Calculated properties

With GGA-PBEsol, we obtain for ordered W0.5Mo0.5 (P2/m) a cell volume per atom of 15.5 Å³/atom. Calculations on Ba3ZrHf2O9 (P4/mmm) with GGA-PBE (remark: doubtful: it includes the strain energy of another functional's geometry) yield an enthalpy of formation of -3.36 eV atom⁻¹. Calculations on AlBN2 (Amm2) with r2SCAN+rVV10 (remark: doubtful: it includes the strain energy of another functional's geometry) yield an enthalpy of formation of -0.94 eV atom⁻¹. Calculations on IrO2 (P42/mnm) (+1% uniaxial strain along [001]) with PET-OMAD-S (machine-learned potential) yield a strain energy of 1.749 meV atom⁻¹ and a uniaxial stress (+ tensile, − compressive) of 5.096 GPa. Calculations on HfTi3Si8 (C222) (+1% biaxial strain in the (001) plane) with GGA-PBEsol yield a cell volume per atom of 14.6 Å³/atom. Calculations on ordered TiTe0.25S0.75 (P-6m2) with GFN1-xTB (tight binding) yield a mean density of states in a window of roughly ±0.2 eV centred on EF of 4.510 states/eV per atom. With GGA-PBE, we obtain for Mn20Ni3C6 (R3m) a magnetization M of 0.29 μB/atom. Calculations on TiSi (R-3m) with r2SCAN meta-GGA yield a mean density of states in a window of roughly ±0.2 eV centred on EF of 0.750 states/eV per atom and a Fermi velocity averaged over the Fermi surface of 4.292 10⁵ m/s. In the lab, Mg2Ni (P6222) shows a formation enthalpy of -12.4 kcal/mol (hexagonal, 298 K). Calculations on hexagonal Mg2Ni with SCAN (remark: doubtful: it includes the strain energy of another functional's geometry) yield an enthalpy of formation of -0.20 eV atom⁻¹. When MgSiO3 (enstatite, Pbca) is measured, the band gap is 8.8 eV (300 K, normal-incidence specular reflectance). Calculations on akimotoite (MgSiO3) (R-3) with GGA-PBEsol yield a calculated Eg (direct) of 6.139 eV. Calculations on Ag2PdSn (Pm) (uniaxial strain ε = +1.6% along [100]) with GGA-PBE yield a cell volume per atom of 18.4 Å³/atom. Calculations on KNbO3 (R-3) with HSE06@PBE yield a calculated Eg of 6.01 eV. With GGA-PBEsol, we obtain for Al3Sn (P63/mmc) (remark: without LO-TO splitting) a highest phonon wavenumber at q = 0 (without LO–TO splitting) of 240 cm-1. With GFN1-xTB (tight binding), we obtain for ordered Sn0.2Si0.8C (Imm2) (-4.5% biaxial (001) strain at constant perpendicular cell length) a calculated Eg of 1.63 eV. Measurements on unstrained PbHfO3 (perovskite, Pbam) find a band gap of 3.4 eV (optical measurement). With GGA-PBEsol, we obtain for PbHfO3 (Pm-3m) (keeping the PbRuO3 lattice) a calculated Eg (direct) of 2.381 eV. With HSEsol, we obtain for a nanosheet of GeBiInTe4 a calculated Eg (direct) of 0.999 eV.